formula  symmetry  case  functional  remark  result  measured
rhombohedral Sc₂PO  R-3m, rhombohedral  -  GGA-PBEsol  -  lowest optical-branch frequency at the BZ center (negative for an imaginary mode) 191.3 cm⁻¹; e-ph resistivity at room temperature (I ∥ ab) 34.99 μΩ cm; phonon contribution to the c-axis resistivity at room temperature 24.61 μΩ cm; electron-phonon coupling strength λ 0.575; electron mean free path λ (300 K) 4.549 nm  -
tetragonal Cu₂MgGeTe₄  I-42m, tetragonal  (001) plane strained biaxially by +1.5%  MACE-MPA-0 (machine-learned potential)  -  lowest optical-branch frequency at the BZ center (negative for an imaginary mode) 48.15 cm⁻¹  -
monoclinic lead oxide PbO₂  C2/m, monoclinic  -  AM05  -  density of states within about 0.2 eV of the Fermi energy 0.116 states/eV per atom  -
orthorhombic GaAl₃P₃As  Pmm2, orthorhombic  -  HSE  -  calculated smallest valence-to-conduction band gap at the same k-point 2.207 eV  -
monoclinic Pb₄Sr₂Sb₃As  Cm, monoclinic  -  r²SCAN  -  bulk elastic modulus 29 GPa  -
In6PAs4Sb  Pmm2  -  r²SCAN  -  V/N 29.1 A^3/atom  -
W3MoS4O4  Pm  -3% uniaxial strain along [100], other dimensions held  optB88-vdW  -  energy difference ΔE with respect to the unstrained lattice 15.13 meV/atom; stress along the uniaxial loading direction (positive for tension) -11.20 GPa  -
hexagonal WS₂O  P6/mmm, hexagonal  -  SOGGA  -  formation energy from the elements -0.72 eV atom⁻¹  -
Zn4SSe3  I-42m  -  GGA-PBEsol  -  V/N 21.5 A^3/atom  -
rhombohedral Ga₄InP₃As₂  R3m, rhombohedral  +1.5% [11-20] uniaxial strain  r²SCAN  without LO-TO splitting  ω_max(Γ) 379 cm⁻¹  -
monoclinic intermetallic V₁₀InGa  C2/m, monoclinic  -  r²SCAN  -  calculated density 6.882 g/cm^3; average nearest-neighbor distance 2.504 Å; a 8.743 Å; cell parameter along the b axis 6.195 Å; lattice parameter c 6.558 Å; interaxial angle β in the conventional cell 109.5 deg  -
trigonal Zn₃CdSe₃Te  P3m1, trigonal  -  PET-OMat-S (machine-learned potential)  -  formation energy from the elements -0.58 eV atom⁻¹  -
AuNi2In  F222  -  vdW-DF-cx  -  density of states within about 0.4 eV of the Fermi energy 0.886 states/eV per atom  -
orthorhombic intermetallic AgCu₂Sn  Ama2, orthorhombic  -  r²SCAN  -  a 4.386 Å; cell parameter along the b axis 10.04 Å; lattice parameter c 5.740 Å; calculated density 9.297 g/cm^3; average nearest-neighbor distance 2.665 Å  -
tetragonal AgLiCu₂Y₄C₂  I4/mmm, tetragonal  -  HSE  -  density of states within about 0.4 eV of the Fermi energy 0.551 states/eV per atom; modulus of rigidity (Hill average) 39.14 GPa; Hill-averaged Young's modulus 101.7 GPa; highest Gamma-point phonon wavenumber of the calculated cell 638.2 cm⁻¹; energy relative to the composition-weighted average of Y₂CuAgC and Y₂CuLiC in their P4/mmm forms -5.383 meV/atom; polycrystalline Poisson's ratio ν (Hill average) 0.298  -
GdIr2Si2  I4/mmm  -  GGA-PBEsol  -  a 4.044 Å; lattice parameter c 9.960 Å; calculated density 12.19 g/cm^3; average nearest-neighbor distance 2.534 Å; shortest Si nearest-neighbour distance 2.391 Å; largest Si–ligand distance in the first coordination shell 2.428 Å  a = 4.06, c = 9.93 Å (X-ray diffraction)